Computed values

tetragonal Pd2AgGa (space group P4/mmm); SCAN+rVV10; volume 14.9 Å³/atom
tetragonal TiPt2Ni (space group I-4m2); DFT (PBEsol); volume 13.8 Å³/atom
monoclinic Bi4Se4I3Br (space group Cm); rVV10; volume 35.3 Å³/atom
monoclinic Nb6V4CrFe (space group C2/m); r2SCAN meta-GGA; volume 15.2 Å³/atom
trigonal HgZn3Se3Te (space group P3m1); r2SCAN meta-GGA; volume 25.7 Å³/atom
tetragonal Cu3SnTe4 (space group I-42m); DFT-LDA; volume 26.6 Å³/atom
rhombohedral SrTiO3 (space group R-3c); PET-OMAD-S+D3(BJ) (machine-learned potential); volume 11.5 Å³/atom; vs measured: SrTiO3 (Pm-3m): volume 11.85 Å³/atom (diffraction)
rhombohedral In4NSb3 (space group R3m); r²SCAN+SOC; volume 30.0 Å³/atom
monoclinic LaSc2In2N5 (space group C2/m); DFT-LDA; volume 12.8 Å³/atom
hexagonal ZrNbAs2 (space group P63mc); DFT (PBEsol); volume 18.8 Å³/atom
hexagonal ZrAl2 (space group P6/mmm), uniaxial strain ∥ [1-100]: -1.5%; DFT (PBEsol); volume 17.5 Å³/atom
rhombohedral MoB3 (space group R-3m), biaxial ε∥ = +2.4%, (0001) plane; DFT (PBEsol); volume 9.3 Å³/atom
cubic MnIrCoGe (space group F-43m), under 12 GPa; HSE06 hybrid DFT; volume 12.5 Å³/atom
tetragonal AgAlSe2 (space group P-4m2); PET-MAD-S 1.6 (machine-learned potential); volume 24.5 Å³/atom; vs measured: AgAlSe2 (I-42d): volume 23.83 Å³/atom (diffraction)
tetragonal LiNbO3 (space group P4mm); r2SCAN meta-GGA; volume 12.5 Å³/atom; vs measured: LiNbO3 (R3c): volume 10.63 Å³/atom (293 K, diffraction)
rhombohedral Na2SrSnBr6 (space group R3); HSE06 hybrid DFT; volume 33.9 Å³/atom
tetragonal MgGa2Ge2 (space group I4/mmm); DFT (PBEsol); volume 20.1 Å³/atom
monoclinic SeOCl2 (space group P21/m); optB86b-vdW; volume 23.8 Å³/atom
LiTlCl2 (space group Cmcm); CHGNet 0.3.0 (machine-learned potential); volume 26.9 Å³/atom
tetragonal RuIn3 (space group P42/mnm), biaxial ε∥ = -2.4%, (110) plane; r2SCAN meta-GGA; volume 21.8 Å³/atom
orthorhombic K2Li2SnTe4 (space group Fmm2), biaxial ε∥ = +3.6%, (001) plane; MACE-MPA-0+D3(BJ) (machine-learned potential); volume 32.6 Å³/atom
β-MoGe2 (space group I4/mmm), uniaxial strain ∥ [100]: -1.2%; HSE06 hybrid DFT; volume 14.7 Å³/atom; vs measured: unstrained MoGe2 (Pnma): volume 15.65 Å³/atom (diffraction)
Ga3AlSb4 (space group P-43m), at 8 GPa; PET-OMAD-S (machine-learned potential); volume 25.4 Å³/atom
Ta8AlGaGe2 (space group P422), -2.4% biaxial strain in the (001) plane; PET-OMAD-S (machine-learned potential); volume 16.1 Å³/atom